According to PET-OMat-S (machine-learned potential), a boron-on-carbon substitution (site 4 of 5) in 15R-SiC (substitution level 1/20) has a substitutional energy of 2.01 eV.

According to WC, the (100) face of permingeatite (Cu3SbSe4) (5.6 Å slab) has a calculated energy gap of 0.00 eV. When bulk Cu3SbSe4 (I-42m) is measured, the band gap is 0.3 eV.

At the MACE-MPA-0 (machine-learned potential) level, the (100) face of monoclinic MgSiO3 (C2/m) (12.3 Å slab) shows a surface energy per unit area of 0.20 J m-2.

According to DFT (PBEsol), the (11-20) face of rhombohedral Ta2CS (R-3m) (4.9 Å slab) has a surface energy per unit area of 2.17 J m-2.

At the PBEsol+D3 level, the (11-20) face of trigonal InGa2P3 (P3m1) (5.9 Å slab) shows a calculated lowest direct bandgap of 0.685 eV.

At the MACE-MPA-0 (machine-learned potential) level, an oxygen-on-carbon substitution in Hf2CSn MAX phase (substitution level 1/8) shows a substitutional energy of -2.32 eV.

According to PBE+D2, a sheet of 4H-SnS2 (P63mc) (2 monolayers) has a calculated energy gap of 1.45 eV. Experiment gives bulk SnS2 (4-layer polytype, P63mc) a band gap of 2.22 eV (optical absorption).

At the r2SCAN+D3(BJ)-ATM level, monoclinic HfTaSe3Te (Pm) shows a density of states within about 0.4 eV of the Fermi energy of 0.399 states/eV per atom.

According to DFT (PBEsol), the (11-20) surface of MgCdSSe (P3m1) (16.7 Å film) has a surface energy per unit area of 0.42 J m-2.

At the HSE06@PBE level, the (100) surface of GaAl2As3 (Imm2) (12.1 Å film) shows a calculated lowest direct bandgap of 2.006 eV.

According to DFT (PBE), the (010) face of MnP-type PdGe (Pnma) (5.4 Å slab) has a work function Φ of 4.43 eV.

According to WC, the (001) surface of Co (Fm-3m) (10.4 Å film) (remark: doubtful: it includes the strain energy of another functional's geometry) has a surface energy per unit area of 2.92 J m-2. Experiment gives Co (Fm-3m) a mean surface energy of 2.282 J/m² (high temperature, near melting point).